Calculated properties

tetragonal perovskite SrTaNO2 was studied in PBEsol, where its electron effective mass m* equals 0.44 m_e. PtPdSi2 [Pmn21, orthorhombic] (uniaxially strained by -3% along [010]) was studied in r2SCAN, where its volume equals 14.8 Å³ per atom. A sheet of PbSnO2 (+3.2% biaxial strain in its plane) was studied in GLLB-SC, where its electron effective mass m* equals 0.58 m_e. GaSc3O6 [R3] (+2% biaxial strain in the (0001) plane) was studied in r2SCAN, where its a equals 5.368 Å, its unit-cell parameter c equals 13.82 Å, its volumetric mass density equals 4.343 g/cm^3, its ⟨dNN⟩ equals 2.038 Å, its shortest Ga–neighbor distance in the first coordination shell equals 1.981 Å and its first-shell Ga bond distance (max.) equals 2.114 Å. Within r2SCAN, YLaAl2O6 [R3, rhombohedral] (at the lattice parameters of YLuAl2O6) is found to have an electron effective mass m* of 1.02 m_e. Th2InH4 [I4/mcm] was studied in r²SCAN+SOC, where its volume equals 14.1 Å³ per atom. Within PET-OMAD-S (machine-learned potential), CdSnSbBi [R3m, rhombohedral] is found to have a Hill-averaged shear modulus GH of 9.75 GPa, a Hill-averaged Young's modulus of 26.87 GPa, a C11 of 64.15 GPa, a C12 of 37.48 GPa, a C13 of 21.48 GPa and a C33 of 48.66 GPa. monoclinic GaAlO3 [C2/m] was studied in LDA, where its volume equals 9.8 Å³ per atom. In [Pm-3m, cubic] was studied in AM05, where its volume equals 27.4 Å³ per atom. Measurements on In (I4/mmm) find a volume of 26.14 Å³/atom (diffraction). CsV3SbO9 [Pmn21] was studied in PBE+U, where its volume equals 13.6 Å³ per atom. Within PBE+U, Li3SbNi2O6 [C2/m, monoclinic] is found to have a formation energy of -1.93 eV/atom. Within mBJ, ScGaO3 [R3c] is found to have a hole effective mass mh* harmonically averaged over directions of 2.371 m_e. Within PBEsol, Mn2SiO4 [Fd-3m, cubic] (at the lattice parameters of Co2SiO4) is found to have a ⟨dNN⟩ of 1.765 Å and a mean Mn-site bond distance (CN = 6) of 2.088 Å. Within r²SCAN+D3(BJ), Se3Cl2 [P21/c, monoclinic] (remark: doubtful) is found to have a hole effective mass mh* harmonically averaged over directions of 1.805 m_e. Within GFN1-xTB (tight binding), AlB3N4 [Imm2, orthorhombic] (remark: doubtful: it relaxed to a cell whose proportions differ from the given one's by over 8%) is found to have a volume of 11.5 Å³ per atom. GeSi2N4 [Pm, monoclinic] (uniaxially strained by +1.5% along [010]) was studied in PBEsol, where its a equals 7.715 Å, its b lattice parameter equals 3.011 Å, its unit-cell parameter c equals 7.747 Å, its volumetric mass density equals 3.926 g/cm^3, its ⟨dNN⟩ equals 1.752 Å and its shortest Si–neighbor distance in the first coordination shell equals 1.724 Å. Within r2SCAN, LuAl3N4 [P3m1, trigonal] (remark: doubtful) is found to have an electron effective mass m* of 0.94 m_e. NiCu3 [Cmmm, orthorhombic] was studied in PW91, where its mean density of states in a window of roughly ±0.2 eV centred on EF equals 0.507 states/eV per atom and its average Fermi velocity equals 4.888 10⁵ m/s. Within GFN1-xTB (tight binding), Ga3AlP3As [Cm, monoclinic] (+3% biaxial strain in (001), no Poisson relaxation) is found to have an E_strained − E_unstrained of 18.27 meV per atom and a direction-averaged in-plane stress σip (positive for tension) of 4.060 GPa. LaBiSc2O6 [P3m1, trigonal] was studied in PBE, where its electron effective mass m* equals 0.62 m_e. An atomically thin sheet of In4SSe5 was studied in HSE06@PBE, where its computed energy gap equals 1.04 eV. Within r²SCAN+D3(BJ), Zr2TiSSe5 [Cm] (-1% uniaxial strain along [010]) is found to have an E_strained − E_unstrained of 0.956 meV per atom and an applied uniaxial stress (σ > 0 for tension) of -1.203 GPa. MoCrTe4 [P-6m2] (+1.5% shear strain between [11-20] and [1-100]) was studied in vdW-DF-cx, where its mean density of states in a window of roughly ±0.2 eV centred on EF equals 0.378 states/eV per atom, its spin polarization near the Fermi level equals 77.91 % and its maximum atom-resolved spin moment equals 2.381 μ_B. Within PBEsol, K2NiF4-type Ba2SnO4 ((001) biaxial strain, ε = +1.5%) is found to have a volume of 16.8 Å³ per atom. Experimentally, unstrained Ba2SnO4 (I4/mmm) has a volume of 16.17 Å³/atom (diffraction). PtPdNi2Si4 [Pm, monoclinic] ((010) biaxial strain, ε = -3.6%) was studied in r2SCAN, where its mean density of states in a window of roughly ±0.2 eV centred on EF equals 0.296 states/eV per atom. Li3Ti3Co6Pd [P63/mmc, hexagonal] was studied in PBE, where its maximum atom-resolved spin moment equals 0.930 μ_B. In3P2Sb [C222, orthorhombic] was studied in PBEsol0 (remark: doubtful: it includes the strain energy of another functional's geometry), where its energy difference ΔE with respect to the I-4m2 ordered configuration equals 6.936 meV per atom. Within r2SCAN, Na2NiCr3O8 [R-3m, rhombohedral] is found to have a maximum atom-resolved spin moment of 2.310 μ_B. CdHgSTe [Pmm2] (+2% biaxial strain in the (001) plane) was studied in r2SCAN, where its first-shell Cd bond distance (max.) equals 2.820 Å and its strain along the (001) plane normal equals -2.978 %. Within LAK, an atomically thin sheet of B2PN (uniaxial ε = +0.8% along the shortest lattice translation) is found to have an electron affinity χ of 2.95 eV. Within PET-OMAD-S (machine-learned potential), Sn4Ge9C3 [P3m1, trigonal] is found to have a lowest q = 0 optical phonon frequency ν_opt (minus sign if imaginary) of 26.60 1/cm. BiMoN3 [P4mm] was studied in PET-OMat-S (machine-learned potential), where its formation energy equals 0.10 eV/atom.